First-principles data

Calculations on PtAl4 (R-3m) with EAM (force field) (remark: doubtful: it relaxed to a cell whose proportions differ from the given one's by over 8%; without LO-TO splitting) yield a top zone-centre optical mode of 303 cm-1.
Calculations on Zn2C (P63/mmc) with PET-MAD-S 1.6 (machine-learned potential) (remark: without LO-TO splitting) yield a top zone-centre optical mode of 458 cm-1.
Calculations on antiperovskite Ca3AuN (+2.4% uniaxial strain along [001]) with HSE12s (remark: without LO-TO splitting) yield a top zone-centre optical mode of 344 cm-1.
With SevenNet-l3i5 (machine-learned potential), we obtain for barium metatantalate (BaTa2O6) (C2/m) (remark: without LO-TO splitting) a top zone-centre optical mode of 825 cm-1.
Calculations on Na2Fe2OS2 (I4/mmm) with CHGNet 0.3.0 (machine-learned potential) (remark: without LO-TO splitting) yield a top zone-centre optical mode of 338 cm-1.
Calculations on Ta2CuRuNi2Ga2 (C222) with PET-OMat-S (machine-learned potential) (remark: without LO-TO splitting) yield a top zone-centre optical mode of 239 cm-1.
With GAM, we obtain for ZnPbSn2P3Sb (P1) (-1% biaxial strain in the (100) plane) (remark: without LO-TO splitting) a top zone-centre optical mode of 322 cm-1.
Calculations on KPN2 (Fd-3m) with GAM (remark: without LO-TO splitting) yield a top zone-centre optical mode of 1308 cm-1.
Calculations on half-Heusler MgPtSb (F-43m) with WC (remark: without LO-TO splitting) yield a top zone-centre optical mode of 245 cm-1.
With MACE-MPA-0 (machine-learned potential), we obtain for Y3AsBi2 (P-3m1) (remark: without LO-TO splitting) a top zone-centre optical mode of 166 cm-1.
With DFT-LDA, we obtain for Sc2CuIn (P4/mmm) (at 1 GPa) (remark: doubtful; without LO-TO splitting) a top zone-centre optical mode of 244 cm-1.
Calculations on Sc3As2S (P-3m1) (+2.4% biaxial strain in the (0001) plane) with HSE (remark: without LO-TO splitting) yield a top zone-centre optical mode of 280 cm-1.
Calculations on Ge3Si5 (R3m) (-1.6% uniaxial strain along [0001]) with HSE12s (remark: without LO-TO splitting) yield a top zone-centre optical mode of 512 cm-1.
With GGA-PBEsol, we obtain for Pb5C3Ge2 (I-4m2) (remark: without LO-TO splitting) a top zone-centre optical mode of 464 cm-1.
Calculations on PbMgZn2Se2Te2 (Cm) with GGA-PBEsol (remark: without LO-TO splitting) yield a top zone-centre optical mode of 247 cm-1.
Calculations on r-BN (R3m) (at 3 GPa) with rev-vdW-DF2 (remark: without LO-TO splitting) yield a top zone-centre optical mode of 1355 cm-1. When BN (rhombohedral, ABC stacking, R3m) at ambient pressure is measured, the highest zone-centre phonon is 1366 cm⁻¹ (powder, Raman spectroscopy).
Calculations on TiAgF6 (P-1) (+1.5% biaxial strain in the (001) plane, other dimensions held) with r²SCAN (remark: without LO-TO splitting) yield a top zone-centre optical mode of 629 cm-1.
Calculations on cesium trichlorostannate (CsSnCl3) (I4/mcm) with r²SCAN (remark: without LO-TO splitting) yield a top zone-centre optical mode of 239 cm-1.
Calculations on K2AgIrCl6 (P-3m1) (+1% uniaxial strain along [1-100]) with r²SCAN (remark: without LO-TO splitting) yield a top zone-centre optical mode of 317 cm-1.
Calculations on In3Ga5P8 (P3m1) with PET-OMat-S (machine-learned potential) (remark: without LO-TO splitting) yield a top zone-centre optical mode of 362 cm-1.
Calculations on Cu2AgZn (P4/mmm) with PET-OMat-S (machine-learned potential) (remark: without LO-TO splitting) yield a top zone-centre optical mode of 204 cm-1.
With r2SCAN+D3(BJ), we obtain for davemaoite (monocalcium silicate) (Pm-3m) (+4.5% biaxial strain in the (110) plane) (remark: without LO-TO splitting) a top zone-centre optical mode of 718 cm-1.
With r²SCAN, we obtain for BeHgZn2S4 (R3m) (remark: without LO-TO splitting) a top zone-centre optical mode of 597 cm-1.
Calculations on CdZnGe2Sb4 (I-4) with GGA-PBEsol (remark: without LO-TO splitting) yield a top zone-centre optical mode of 218 cm-1.
With PET-OMAD-S (machine-learned potential), we obtain for Mg3Hg2O5 (I4/mmm) (remark: without LO-TO splitting) a top zone-centre optical mode of 584 cm-1.
Calculations on GeS2 (P3121) with GGA-PBEsol (remark: without LO-TO splitting) yield a top zone-centre optical mode of 394 cm-1.
With rVV10, we obtain for nickel monogermanide (NiGe) (P4/nmm) (-3% biaxial strain in the (110) plane) (remark: without LO-TO splitting) a top zone-centre optical mode of 309 cm-1.
Calculations on Na2PtI6 (R-3) (+3% uniaxial strain along [11-20], other dimensions held) with HSE06+D3(BJ) (remark: without LO-TO splitting) yield a top zone-centre optical mode of 189 cm-1.
With GGA-PBEsol, we obtain for YAgO2 (P63/mmc) (remark: without LO-TO splitting) a top zone-centre optical mode of 653 cm-1.
Calculations on MgLi2SiTe4 (I-42m) (+1% uniaxial strain along [100]) with r²SCAN (remark: without LO-TO splitting) yield a top zone-centre optical mode of 381 cm-1.
With PET-OMat-S (machine-learned potential), we obtain for LiMgHgSb (F-43m) (remark: without LO-TO splitting) a top zone-centre optical mode of 202 cm-1.
With HSE, we obtain for In2SnPb (I-4m2) (remark: without LO-TO splitting) a top zone-centre optical mode of 102 cm-1.